Simulation summary

| compound | space group | system | functional | remark | result | measured |
|---|---|---|---|---|---|---|
| AuBSe2 | I-42d | - | PBEsol+D3(BJ) | - | E_f 0.10 eV per atom | - |
| IrSn | R-3m, no. 166 | - | HSEsol | - | N(E) within ~0.4 eV of EF 0.391 states/eV per atom | - |
| CrNiF6 | R-3 | -1% biaxial strain in the (0001) plane | LDA+U | - | total magnetic moment per atom 0.00 Bohr magnetons per atom | - |
| Pt5PbGe | P4/mmm, no. 123 | - | DFT-HSE06 | - | elastic stiffness constant C33 274.8 GPa; elastic stiffness constant C44 65.44 GPa; Poisson's ratio (Voigt–Reuss–Hill average) 0.348; speed of sound (longitudinal, polycrystalline) 4.026 km s⁻¹; polycrystalline transverse sound velocity 1.942 km s⁻¹; Debye temperature ΘD from the average sound velocity 254.2 K | - |
| Ti3Co2Si3 | Cmcm, no. 63 | - | DFT-PBEsol | - | N(E) within ~0.4 eV of EF 0.789 states/eV per atom | - |
| Ru6BSi2 | P-62m, no. 189 | - | AM05 | - | N(E) within ~0.2 eV of EF 0.786 states/eV per atom | - |
| C10F8 | P2_1/c, no. 14 | - | r2SCAN+D3(BJ) | - | atomic volume 12.0 Å^3/atom | volume = 11.76 Å³/atom (100 K, diffraction) |
| C12H10Cl2HgN2O4 | P-1, no. 2 | -3% biaxial strain in the (001) plane | rVV10 | doubtful | harmonic average of the effective mass of holes over crystal directions 1.967 m₀ | - |
| ordered Ga0.8Al0.2Sb | Cm, no. 8 | - | PET-MAD-S 1.6 (machine-learned potential) | - | frequency of the lowest Γ-point optical mode (negative values denote imaginary frequencies) 32.37 cm^-1 | - |
| MgTcF6 | R-3, no. 148 | at 20 GPa | DFT-r2SCAN | doubtful: two programs disagree under PBEsol | N(E) within ~0.2 eV of EF 1.820 states/eV per atom | - |
| Ca3Ga4Al2 | C2/m, no. 12 | - | DFT-r2SCAN | - | N(E) within ~0.2 eV of EF 0.342 states/eV per atom | - |
| ordered Al0.8In0.2P0.4Sb0.6 | Imm2, no. 44 | -0.75% uniaxial strain along [001] | DFT-HSE06 | - | a-axis length 4.208 Å; unit-cell parameter b 21.17 Å; c-axis lattice parameter 5.926 Å; density ρ 4.090 g cm⁻³; average nearest-neighbor distance 2.487 Å; shortest bond length from Al to its first coordination sphere 2.371 Å | - |
| ScPdGa | P63/mmc | - | DFT-PBEsol | - | N(E) within ~0.2 eV of EF 0.452 states/eV per atom; G_VRH 51.53 GPa; E_VRH 135.1 GPa; relative energy E_rel (reference: Pnma structure) 6.92 meV per atom; Poisson's ratio (Voigt–Reuss–Hill average) 0.311; speed of sound (longitudinal, polycrystalline) 5.063 km s⁻¹ | - |
| FeAl (iron monoaluminide) | Pm-3m, no. 221 | -1% uniaxial strain along [110] | DFT-HSE06 | doubtful: the cells may be in different spin or electronic states, so their differences needn't come from the stated change | N(E) within ~0.2 eV of EF 0.163 states/eV per atom; spin polarisation in the vicinity of the Fermi level -16.12 %; largest local magnetic moment (spin contribution) 1.039 μ_B | unstrained FeAl (Pm-3m): ordered moment = 0 μB (for Fe) |
| PtZn | Pmmn, no. 59 | on the lattice of PtAg | DFT-PBEsol | - | average nearest-neighbor distance 2.636 Å; average of the 12 shortest interatomic distances from the Zn site 2.819 Å | - |
| C2H6Cl2SO | P2_1, no. 4 | at 4 GPa | PET-MAD-S 1.6+D3(BJ) (machine-learned potential) | - | atomic volume 10.4 Å^3/atom | - |